Simulation summary

* U2N3 (P-3m1): PET-OMat-S (machine-learned potential) (remark: without LO-TO splitting) highest-frequency Γ mode without LO–TO splitting 469 1/cm
* Ba2 La1 O6 Sb1 (R-3, rhombohedral), -0.5% (0001) biaxial strain: DFT-PBEsol (remark: without LO-TO splitting) highest-frequency Γ mode without LO–TO splitting 714 1/cm
* Ir2 Ni2 Ru3 (R-3m, rhombohedral): MACE-MPA-0 (machine-learned potential) (remark: without LO-TO splitting) highest-frequency Γ mode without LO–TO splitting 209 1/cm
* Hg2 Rb1 Sb2 Tl1 (P-3m1, trigonal): MACE-MPA-0+D3(BJ) (machine-learned potential) (remark: without LO-TO splitting) highest-frequency Γ mode without LO–TO splitting 139 1/cm
* Al8 Ta2 W1 (C2/m, monoclinic): PET-MAD-S 1.6 (machine-learned potential) (remark: without LO-TO splitting) highest-frequency Γ mode without LO–TO splitting 378 1/cm
* W8Al (Immm): SevenNet-0 (machine-learned potential) (remark: without LO-TO splitting) highest-frequency Γ mode without LO–TO splitting 286 1/cm
* Rb4ZrTiP4 (I222): DFT-PBEsol (remark: without LO-TO splitting) highest-frequency Γ mode without LO–TO splitting 386 1/cm
* Al1 Ga2 Pt2 Sc1 (P-3m1, trigonal): PET-MAD-S 1.6 (machine-learned potential) (remark: without LO-TO splitting) highest-frequency Γ mode without LO–TO splitting 302 1/cm
* TaMo (Pm-3m): PET-OMat-S (machine-learned potential) (remark: without LO-TO splitting) highest-frequency Γ mode without LO–TO splitting 221 1/cm
* Hf1 La1 O6 Sb1 (P312, trigonal): BLYP (remark: without LO-TO splitting) highest-frequency Γ mode without LO–TO splitting 618 1/cm
* B6 La1 Ru12 (R-3m, rhombohedral): SevenNet-0 (machine-learned potential) (remark: without LO-TO splitting) highest-frequency Γ mode without LO–TO splitting 545 1/cm
* C6H7NO3 (P21/m): r²SCAN+D3(BJ) (remark: without LO-TO splitting) highest-frequency Γ mode without LO–TO splitting 3257 1/cm
* C8H6S2 (P21/c, monoclinic), shear strain of +1.2% between the [001] and [010] directions: r²SCAN+D3(BJ) (remark: without LO-TO splitting) highest-frequency Γ mode without LO–TO splitting 3247 1/cm
* B2 Co3 Ti1 (P6/mmm, hexagonal): DFT-HSE06 (remark: doubtful; without LO-TO splitting) highest-frequency Γ mode without LO–TO splitting 735 1/cm
* Ag2 La1 O2 Sb1 Se2 (P4mm, tetragonal): SevenNet-0 (machine-learned potential) (remark: without LO-TO splitting) highest-frequency Γ mode without LO–TO splitting 400 1/cm
* Al2 Ta1 Zn1 (P4/mmm, tetragonal): DFT-PBEsol (remark: without LO-TO splitting) highest-frequency Γ mode without LO–TO splitting 341 1/cm
* BaGdS2 (R-3m): PET-OMat-S (machine-learned potential) (remark: without LO-TO splitting) highest-frequency Γ mode without LO–TO splitting 256 1/cm
* Co1 Fe8 Ni3 (P2/m, monoclinic): EAM (force field) (remark: without LO-TO splitting) highest-frequency Γ mode without LO–TO splitting 312 1/cm
* SnGe4Se2Te3 (R3m): PET-MAD-S 1.6 (machine-learned potential) (remark: doubtful: it relaxed to a cell whose proportions differ from the given one's by over 8%; without LO-TO splitting) highest-frequency Γ mode without LO–TO splitting 196 1/cm
* Hg2 S1 Se1 (P3m1, trigonal): PET-MAD-S 1.6 (machine-learned potential) (remark: without LO-TO splitting) highest-frequency Γ mode without LO–TO splitting 238 1/cm
* Ba1 La2 Se3 (P-3m1, trigonal): DFT-r2SCAN (remark: without LO-TO splitting) highest-frequency Γ mode without LO–TO splitting 178 1/cm
* Nb2 Sb4 Sn4 Ta1 V1 (I4mm, tetragonal): PET-OMat-S (machine-learned potential) (remark: without LO-TO splitting) highest-frequency Γ mode without LO–TO splitting 248 1/cm
* Ge1 Ti1 (Cmmm, orthorhombic), in the TiSi lattice: PET-OMat-S (machine-learned potential) (remark: without LO-TO splitting) highest-frequency Γ mode without LO–TO splitting 328 1/cm
* Hf1 La2 N2 S2 (I4/mmm, tetragonal): MACE-MPA-0 (machine-learned potential) (remark: without LO-TO splitting) highest-frequency Γ mode without LO–TO splitting 531 1/cm
* As1 C2 Pb1 V4 (P-6m2, hexagonal): PET-OMat-S (machine-learned potential) (remark: without LO-TO splitting) highest-frequency Γ mode without LO–TO splitting 629 1/cm
* Nb1 Sb1 Zr2 (P4/mmm, tetragonal): PET-OMat-S (machine-learned potential) (remark: without LO-TO splitting) highest-frequency Γ mode without LO–TO splitting 196 1/cm
* Cd4 Mg1 S1 Te4 (R3m, rhombohedral): DFT-PBEsol (remark: without LO-TO splitting) highest-frequency Γ mode without LO–TO splitting 277 1/cm
* Fe2 Ni5 Pd4 Pt1 (Pm, monoclinic): MACE-MPA-0 (machine-learned potential) (remark: without LO-TO splitting) highest-frequency Γ mode without LO–TO splitting 229 1/cm
* Y4Hf3Ge3O18 (Cm): MACE-MPA-0 (machine-learned potential) (remark: without LO-TO splitting) highest-frequency Γ mode without LO–TO splitting 864 1/cm
* Bi3 Ca7 O2 (I4/mmm, tetragonal): MACE-MPA-0 (machine-learned potential) (remark: without LO-TO splitting) highest-frequency Γ mode without LO–TO splitting 250 1/cm
* dolomite CaMgC2O6 (R-3), +1.6% uniaxial strain along [11-20]: DFT-r2SCAN (remark: without LO-TO splitting) highest-frequency Γ mode without LO–TO splitting 1451 1/cm [measured: unstrained CaMgC2O6 (R-3): highest zone-centre phonon 1441 cm⁻¹ (295 K, Raman)]
* Al1 Au2 Ga1 Ti2 (P-4m2, tetragonal): HSEsol+SOC (remark: without LO-TO splitting) highest-frequency Γ mode without LO–TO splitting 335 1/cm